PET-OMat, on slabs that it relaxed and DFT didn't predicts that NbSrB4 (P6/mmm, no. 191) has a mean surface energy γ of the equilibrium morphology, with slab geometries optimised by an ML potential alone of 1.00 J/m², a Wulff area fraction of the predominant crystal form, from slabs optimized solely with a machine-learned interatomic potential of 56 %, a flatness of the Wulff construction from ML-relaxed slabs without DFT relaxation of 2.94, an equilibrium morphology elongation from slabs optimized solely with a machine-learned force field of 1 and a sphericity of the equilibrium crystal shape (MLIP-only slab relaxation) of 0.78.

HSE gives thorium(IV) nitride (R-3m, no. 166) a theoretical VBM–CBM gap of 2.36 eV. In experiments on it, the band gap is 1.7 eV.

HSE (33% exact exchange) predicts that CuGaSe2, doped with 10^15 cm⁻³ Be, grown at 350 °C with anion share 1 and copper share 0.9 has an acceptor binding energy of 0.0408 eV.

r²SCAN predicts that the (01-13) surface of KPt2Si (P-3m1) has a surface energy per unit area of 0.68 J/m².

PBEsol gives SiC: 4H-SiC with 3 Cl and 1 Si added, in charge state +2, structure 6542dd an E_rel (start = 0) of 2.16 eV.

PBEsol predicts that GaN: GaN with 3 F added and 1 Ga removed, in charge state +1, structure 51cde3 has an E_rel (start = 0) of -0.20 eV.

r²SCAN gives Ba3MgAl8 (Pmm2) a theoretical VBM–CBM gap of 0.00 eV.

r²SCAN predicts that Ga4V2Er (I4/mmm, no. 139) has a cell volume per atom of 15.9 Å³/atom. Experiment gives it a volume of 16.22 Å³/atom (diffraction).